Simulation summary

* CaY₂Au₂CuIn₃(110) surface (space group Amm2, #38), film thickness 7.1 Å: HISS calculated electronic band gap 0.00 eV
* La₂RhSn₄ (space group Amm2, #38): HSE06 calculated electronic band gap 0.00 eV
* Ti₂Nb(001) surface (space group I4/mmm, #139), film thickness 17.5 Å: r2SCAN calculated electronic band gap 0.00 eV; vs experiment: bulk Ti2Nb (phase not stated): band gap 0 eV (a metal, no gap)
* VIrGa, film, in (101̄0) orientation,, approximately 12 Å thick, indexed in the ordered unit cell, with Si on the outermost Ga sites: PBEsol calculated electronic band gap 0.00 eV
* ZnSe(110) surface (space group P4₂/mnm, #136), film thickness 12.1 Å: HSE06 (remark: doubtful: the cell's symmetry or starting geometry may have kept it from a lower structure) calculated electronic band gap 0.44 eV; vs experiment: bulk ZnSe (F-43m): band gap 2.58 eV (298 K)
* CaGe₃(100) surface (space group I4/mmm, #139), film thickness 7.6 Å: HSE06 calculated electronic band gap 0.00 eV; vs experiment: bulk CaGe3 (I4/mmm): band gap 0 eV (a metal, no gap)
* RuPtRh₄Co₂Al₈ (space group P2/m, #10): LDA calculated electronic band gap 0.00 eV
* ordered NaInAs₀.₂₅P₀.₇₅ (space group P1, #1): r2SCANh calculated electronic band gap 1.15 eV
* NaNiO₂(110) surface (space group P2₁/c, #14), film thickness 11.7 Å: HSEsol calculated electronic band gap 1.67 eV
* BaZnO₂(010) surface (space group Pna2₁, #33), film thickness 3.7 Å: r2SCAN calculated electronic band gap 2.56 eV
* LaTi2Ga4 (space group I4/mmm), (100) surface, 3.4 Å film: r2SCAN calculated electronic band gap 0.00 eV
* Y₅RuIr₄(101) surface (space group P4/mmm, #123), film thickness 13.3 Å: HSE06 calculated electronic band gap 0.00 eV
* ordered Cd₀.₆Hg₀.₄S₀.₈Se₀.₂ (space group I4̄m2, #119): r2SCAN+D3(BJ) calculated electronic band gap 0.50 eV
* CdTe (space group Pnma): PBEsol+D3(BJ) calculated electronic band gap 0.93 eV; vs experiment: CdTe (zincblende, F-43m): band gap 1.49 eV (298 K, direct)
* PtNiGa(100) surface (space group C2/m, #12), film thickness 12.0 Å: optPBE-vdW calculated electronic band gap 0.00 eV
* Sc₅Ru₄Pt(101) surface (space group P4/mmm, #123), film thickness 6.2 Å: HSEsol calculated electronic band gap 0.00 eV
* BaNiGe₂(112̄0) surface (space group R3̄m, #166), film thickness 6.1 Å: r2SCAN calculated electronic band gap 0.00 eV
* FeB-type ZrGe(001) surface, film thickness 13.4 Å: r2SCAN calculated electronic band gap 0.00 eV; vs experiment: bulk ZrGe (Pnma): band gap 0 eV (metallic, no gap)
* PtAg₂Cu₃(112̄0) surface (space group R3m, #160), film thickness 6.8 Å: HSE06 calculated electronic band gap 0.00 eV
* Ti₆CN₂ (space group P4₂/mnm, #136): PBEsol calculated electronic band gap 0.00 eV
* HfGe, (001) film, about 10 Å thick, with Pb for the outermost Ge: PBEsol calculated electronic band gap 0.00 eV
* BaPd₂Ga (space group Pmmn, #59): HSE06 calculated electronic band gap 0.00 eV
* Ta₃W, film, in (110) orientation,, thickness of about 9 Å, with substitution of the outermost W by V: HISS calculated electronic band gap 0.00 eV
* HfMo₂Ga₂, film, in (100) orientation,, thickness ≈ 10 Å, indices referred to the ordered cell: HSE06 calculated electronic band gap 0.00 eV
* Ag₄SbSe₄ (space group C2/m, #12): r2SCAN calculated electronic band gap 0.00 eV
* WO2Cl2 (space group Cc), sheet, 1 layer: GW (G₀W₀@r2SCAN) calculated electronic band gap 4.80 eV; vs experiment: bulk WO2Cl2 (Cc): band gap 2.8 eV (UV-vis diffuse reflectance)
* InSn2Te3 (space group P-3m1), (11-20) surface, 8.8 Å film: MS1 calculated electronic band gap 0.15 eV
* NiAgCu₅(100) surface (space group I4mm, #107), film thickness 6.6 Å: r2SCAN calculated electronic band gap 0.00 eV
* Mg4Zn3 (space group P63/m): optPBE-vdW calculated electronic band gap 0.00 eV
* Ti₃Ni₃GeSi₂, film, in (101̄0) orientation,, approximately 10 Å thick, indexed in the ordered unit cell, with Pb on the outermost Si sites: vdW-DF3-opt1 calculated electronic band gap 0.00 eV
* PdAgSn₂, film, in (112̄0) orientation,, slab thickness of about 10 Å: LDA calculated electronic band gap 0.00 eV
* Y₂SSe₂ (space group Immm, #71): HSE06 calculated electronic band gap 1.93 eV